First-principles data

Formula	Space group	Case	Theory	Remark	Result	measured
fcc cobalt metal	-	-1.5% uniaxial strain parallel to [110]	EAM (force field)	-	average volume per atom 11.2 Å³ per atom	unstrained Co (Fm-3m): volume = 11.13 Å³/atom (diffraction)
NbMoTe$_{4}$	P2$_{1}$/m	-	LDA	doubtful: it includes the strain energy of another functional's geometry	formation energy per atom -0.30 eV per atom	-
W$_{4}$Mo$_{3}$N$_{7}$	P$\bar{6}$m2	P$\bar{6}$m2-ordered, unlike-pair fraction 14%	revPBE	doubtful: it includes the strain energy of another functional's geometry	energy relative to the P$\bar{6}$m2 ordering with 21% unlike pairs 4.297 meV atom⁻¹	-
Ga$_{4}$NPAs$_{2}$	I$\bar{4}$	-	MACE-MPA-0+D3(BJ) (machine-learned potential)	-	formation energy per atom -0.29 eV per atom	-
titanium(IV) selenide	-	2D slab	GFN1-xTB (tight binding)	doubtful: so small a gap may close between the k-points	computed E$_{gap}$ 0.02 eV	-
chalcopyrite ZnGeAs2	I-42d	-3% uniaxial strain along [001]	r2SCAN	without LO-TO splitting	highest optical phonon frequency at Γ 279 1/cm	unstrained ZnGeAs2 (I-42d): highest zone-centre phonon = 276 cm⁻¹ (room-temperature micro-Raman)
TbNi4Si	Cmmm	+1% biaxial strain in the (001) plane	PBE	-	D(E) averaged from about 0.2 eV below to about 0.2 eV above E$_{F}$ 1.412 states/eV per atom; near-E$_{F}$ spin polarization -57.04 %; highest spin moment of any atom 5.787 μB; strain energy 2.104 meV atom⁻¹; ⟨σ$_{∥}$⟩ (tension positive) 2.352 GPa	-
HfZrNbS$_{6}$	P3m1	ε$_{biax}$ = +2.4% in the (0001) plane	LDA	-	D(E) averaged from about 0.2 eV below to about 0.2 eV above E$_{F}$ 0.326 states/eV per atom	-